First-principles data

Cs2KScBr6 in Fm-3m was studied in r²SCAN+rVV10, where its ΔHf equals -2.04 eV/atom. Within r²SCAN, CaAg2Au4Ge in R-3m is found to have a ΔHf of -0.21 eV/atom. Within r²SCAN+U, KBa4U3O12 in Im-3m is found to have a ΔHf of -3.31 eV/atom. PaNp4S10 in I4/m was studied in r²SCAN, where its ΔHf equals -1.91 eV/atom. Mo6O11 in P-1 was studied in r²SCAN+U, where its ΔHf equals -1.97 eV/atom. Within r²SCAN+rVV10, C7H5F2NO in P21 is found to have a ΔHf of -0.41 eV/atom. Within r²SCAN+rVV10, (UO2)2(C2O4)(OH)2·2H2O in P-1 is found to have a ΔHf of -1.89 eV/atom. Within r²SCAN, Mn2Ge in I4/mmm is found to have a ΔHf of -0.16 eV/atom. Within r²SCAN+U, Sr2CoMoO6 in C2/m is found to have a ΔHf of -2.50 eV/atom. In the lab, Sr2CoMoO6 (I4/m) shows a formation enthalpy of -2423 kJ/mol, or -2.511 eV/atom (powder, 298.15 K, drop solution calorimetry). Pd6Ag5Sn in P2/m was studied in r²SCAN, where its ΔHf equals -0.20 eV/atom. CsK3Cd2H8 in P-3m1 was studied in r²SCAN, where its ΔHf equals -0.18 eV/atom. Within r²SCAN+U+rVV10, GeV2Br6 in C2/m is found to have a ΔHf of -0.98 eV/atom. Within r²SCAN+U, LiNiF4 in C2/m is found to have a ΔHf of -2.34 eV/atom. Y4AgZnAl2 in R-3m was studied in r²SCAN, where its ΔHf equals -0.40 eV/atom. Within r²SCAN, Zr2Nb4C3As3 in C2/c is found to have a ΔHf of -0.90 eV/atom. AgAlBr4 in P-42c was studied in r²SCAN+rVV10, where its ΔHf equals -0.98 eV/atom. Ce3In in Pm-3m was studied in r²SCAN, where its ΔHf equals -0.34 eV/atom. Within r²SCAN, MnCoNi4 in Pmmm is found to have a ΔHf of -0.06 eV/atom. CuCoIrO6 in P-1 was studied in r²SCAN+U, where its ΔHf equals -0.77 eV/atom. Within r²SCAN+rVV10, Cs2Li2CaI6 in C2/m is found to have a ΔHf of -1.60 eV/atom. C6H16Cl2CuN8O2S2 in P21/c was studied in r²SCAN+rVV10, where its ΔHf equals -0.28 eV/atom. Within r²SCAN, HfZrIr2 in Cmcm is found to have a ΔHf of -1.04 eV/atom. Cu2Au4Zn3 in C2/m was studied in r²SCAN, where its ΔHf equals -0.15 eV/atom. Within r²SCAN, Ag3Al7 in P-1 is found to have a ΔHf of 0.01 eV/atom.